CsAuI2 [I-42m] by r2SCAN+rVV10 → ΔHf -0.9 eV/atom
PaCCl [P213] by r2SCAN+rVV10 → ΔHf -1.0 eV/atom
HfCoAs [Pnma] by r2SCAN meta-GGA → ΔHf -0.8 eV/atom
CaZrTiO5 [Pmn21] by r2SCAN meta-GGA → ΔHf -3.4 eV/atom
MS2-LiB by r2SCAN meta-GGA → ΔHf -0.2 eV/atom
HfMoO4(TeO3) [P-1] by r2SCAN+D4 → ΔHf -2.3 eV/atom
YFe2AsF4 [C2] by r2SCAN+U → ΔHf -2.5 eV/atom
YbCo6Ge6 [P6/mmm] by r2SCAN meta-GGA → ΔHf -0.2 eV/atom
KHgF3 [R-3c] by r2SCAN meta-GGA → ΔHf -2.2 eV/atom
Li4PrZnSb3 [R3m] by r2SCAN+rVV10 → ΔHf -0.8 eV/atom
ThSb2 [P4/nmm] by DFT (PBE) → ΔHf -0.8 eV/atom
Na2Ca(SO4)2 [C2/c] by r2SCAN0 → ΔHf -2.2 eV/atom
FeF2 [P-31m] by r2SCAN+U → ΔHf -2.5 eV/atom; vs experiment: FeF2 (TiO2 type, P42/mnm): formation enthalpy = -706 kJ/mol
ScAlAc2O6 [Fm-3m] by DFT (PBE) → ΔHf -3.4 eV/atom
baddeleyite-type ScOF by HSE06 hybrid DFT → ΔHf -4.0 eV/atom
TlNiCo3O8 [C2/m] by r2SCAN+U → ΔHf -1.0 eV/atom
Sm2Zn6Sb7 [R-3m] by r2SCAN meta-GGA → ΔHf -0.4 eV/atom
ScWN3 [Pna21] by r2SCAN meta-GGA → ΔHf -1.1 eV/atom
Sr2SmAlO5 [Fmmm] by HSE06 hybrid DFT → ΔHf -3.1 eV/atom
MgVO3 [Cmcm] by r2SCAN meta-GGA → ΔHf -2.7 eV/atom
Mn2FeBe3 [C2/m] by r2SCAN meta-GGA → ΔHf -0.1 eV/atom
Ta2CBr2 [R-3m] by r2SCAN+rVV10 → ΔHf -0.7 eV/atom
CsVN2 [Fd-3m] by r2SCAN+rVV10 → ΔHf -1.0 eV/atom
LaPtAg2 [Cmcm] by DFT (PBE) → ΔHf -0.5 eV/atom
RaNi2GeP [P4/nmm] by r2SCAN meta-GGA → ΔHf -0.6 eV/atom
LiMn3N [Pm-3m] by r2SCAN meta-GGA → ΔHf -0.3 eV/atom
CrTi2O6 [C2/c] by DFT (PBE) → ΔHf -2.6 eV/atom
Cs2SnGeI6 [Fm-3m] by r2SCAN meta-GGA → ΔHf -1.0 eV/atom
YRe4Al8 [I4/mmm] by r2SCAN meta-GGA → ΔHf -0.4 eV/atom
Al3CrO5(OH)2 [Cc] by r2SCAN+U → ΔHf -2.6 eV/atom
Ba2TiO4 [Ama2] by r2SCAN meta-GGA → ΔHf -3.2 eV/atom; vs experiment: Ba2TiO4 (P21/c): formation enthalpy = -2243 kJ/mol
CsNaTe [P63/mmc] by r2SCAN meta-GGA → ΔHf -1.2 eV/atom